Calculated properties

tetragonal ordered Ga0.6Al0.4P0.4Sb0.6 (I-4m2), +3% shear, axes [110] and [001] by LDA -> computed energy band gap 0.20 eV
tetragonal ordered MgHf0.5Zr0.5IrGa (P-4m2) by GGA-PBEsol -> computed energy band gap 0.00 eV
triclinic NiGeO2 (P1), pressurized to 2 GPa by HSE -> computed energy band gap 0.92 eV
monoclinic Cd2SnSe3S (Cm) by HSE -> computed energy band gap 2.16 eV
orthorhombic WAs2 (Cmc21), uniaxial ε_[001] = -1.5%, ε⊥ = 0 by HSE -> computed energy band gap 0.00 eV
hexagonal Zr4RuAlC2 (P-6m2), pressurized to 12 GPa by vdW-DF2 -> computed energy band gap 0.00 eV
Fe4CoAl2 (R-3m), at 6 GPa by PBEsol+DMFT -> computed energy band gap 0.00 eV
tetragonal NiHg8 (I4/mmm) by GGA-PBEsol -> computed energy band gap 0.00 eV
tetragonal LiZrPtIn (P4/nmm) by LAK -> computed energy band gap 0.00 eV
C16H4F6N2S2 (P-1) by HSE06+D3 -> computed energy band gap 3.11 eV
Y3FeInS7 (P63) by LDA -> computed energy band gap 0.42 eV
tetragonal Ag8Sn (I4/mmm) by SOGGA11 -> computed energy band gap 0.00 eV
trigonal CsGaCdCl6 (P312) by DD-PBE0 -> computed energy band gap 6.70 eV
CsRbF4 (C2/m) by GGA-PBEsol -> computed energy band gap 0.63 eV
rhombohedral CsKInBi (R3m) by HLE17 -> computed energy band gap 0.68 eV
rhombohedral ordered Mg0.5Cd0.5S0.5Se0.5 (R3m), with the lattice vectors of MgZnSSe by TASK -> computed energy band gap 3.01 eV
orthorhombic LiCaCl3 (Cmc21), +1.12% shear, axes [001] and [010] by LDA -> computed energy band gap 5.07 eV
orthorhombic ordered RbTa0.5Nb0.5O3 (Imm2), +2.25% shear, axes [010] and [100] by HSE -> computed energy band gap 3.85 eV
tetragonal SrBaSb (I4/mmm) by r²SCAN -> computed energy band gap 0.00 eV
monoclinic C10H8BrN3O2 (P21/m) by evGW@r2SCAN -> computed energy band gap 5.67 eV
TlF, 2D sheet by GGA-PBEsol -> computed energy band gap 3.50 eV
monoclinic C14H24Si2 (C2/m) by HSE06+D3 -> computed energy band gap 5.74 eV
rhombohedral MgAl2HfO6 (R3) by LAK -> computed energy band gap 6.14 eV
orthorhombic Ba2ZnS3 (Pnma) by evGW@r2SCAN -> computed energy band gap 3.55 eV [measured: band gap = 3.18 eV (powder, optical absorption spectrum)]